At the r2SCAN meta-GGA level, Pb$_2$HfTiO$_6$ (P4/mmm) shows a cell volume per atom of 13.2 Å3/atom.

According to DFT (PBEsol), orthorhombic barium metatitanate has a volumetric mass density of 6.058 g/cm3, a mean nearest-neighbour distance of 2.067 angstrom, a lattice parameter along the a axis of 3.956 angstrom, a cell parameter along the b axis of 5.673 angstrom, a c of 5.696 angstrom and a shortest interatomic distance involving Ti of 1.864 angstrom. Experiment gives it a = 3.981, b = 5.671, c = 5.69 Å (diffraction, on the paper's own axes). Experiment gives BaTiO3 (P4mm) a density of 6012 kg/m³.